First-principles data

formula  space group  system  theory  result  experiment
Cr3Si-type V₃Ni  -  -  r²SCAN  mean density of states in a window of roughly ±0.4 eV centred on EF 1.267 states/eV per atom  -
FeAl  Pm-3m  -  MS0  mean density of states in a window of roughly ±0.4 eV centred on EF 1.052 states/eV per atom; spin polarization near the Fermi level -66.74 %; largest local spin magnetic moment μ_spin 0.571 μB  ordered moment 0 μB (for Fe)
hexagonal niobium sulfide Nb₃S₄  P6₃/m  -  revTPSS  mean density of states in a window of roughly ±0.4 eV centred on EF 0.442 states/eV per atom  -
Sr2AuGa4Ge3  P-4m2  -  HSE  mean density of states in a window of roughly ±0.4 eV centred on EF 0.267 states/eV per atom  -
hexagonal Ca₂Cu₂AsSb  P-6m2  neutral Cu vacancy (next to 3 As), 24-atom host supercell  GGA-PBEsol  mean density of states in a window of roughly ±0.4 eV centred on EF 0.160 states/eV per atom  -
monoclinic Ge₃C₄  Cm  substitutional P on the Ge site (site 4 of 6), 1 out of 18  GGA-PBEsol  mean density of states in a window of roughly ±0.4 eV centred on EF 0.170 states/eV per atom  -
LaAu3Ge  P1  Sb substituting for Ge, 1 in 7  r²SCAN  mean density of states in a window of roughly ±0.4 eV centred on EF 0.420 states/eV per atom  -
La4Pd4Zn3Sn  Pm  -  r²SCAN  mean density of states in a window of roughly ±0.4 eV centred on EF 0.526 states/eV per atom; Hill-averaged shear modulus GH 20.09 GPa; isotropic Young's modulus in the Voigt–Reuss–Hill (VRH) scheme 55.58 GPa; energy relative to the composition-weighted average of LaPdZn and LaPdSn in their Pnma forms 5.894 meV per atom; isotropic Poisson ratio (VRH) 0.383; polycrystalline longitudinal elastic wave velocity vl 3.626 km/s  -